DFT results

formula & symmetry & theory & ρ(300 K) [μΩ cm] & measured \\
\hline
Hf$_{3}$SnC & Cmcm, no. 63 & DFT (r2SCAN) & 28 & - \\
Nb5Se2S2 & C2/m & DFT (r2SCAN) & 101 & - \\
Mg$_{16}$InAl$_{12}$ & I-43m, no. 217 & DFT (PBEsol) & 17 & - \\
CaZnAl$_{3}$ & I4mm, no. 107 & DFT (PBEsol) & 10 & - \\
MoPt$_{2}$Si$_{3}$ & Pmc2$_{1}$, no. 26 & DFT (r2SCAN) & 22 & - \\
Sc3Ni2 & I4/mmm & DFT (r2SCAN) & 25 & - \\
C15 LaNi2 & Fd-3m & DFT (r2SCAN) & 32 & - \\
Zr$_{5}$N$_{2}$ & C2/c, no. 15 & DFT (r2SCAN) & 98 & - \\
WMo & P4/nmm, no. 129 & DFT (r2SCAN) & 6 & - \\
Zr$_{2}$CuSi$_{4}$ & Cmcm, no. 63 & DFT (r2SCAN) & 26 & - \\
KNa2 & P63/mmc & DFT (r2SCAN) & 10 & - \\
211 MAX phase V$_{2}$AlC & - & DFT (PBEsol) & 16 & resistivity = 25 μΩ cm (300 K) \\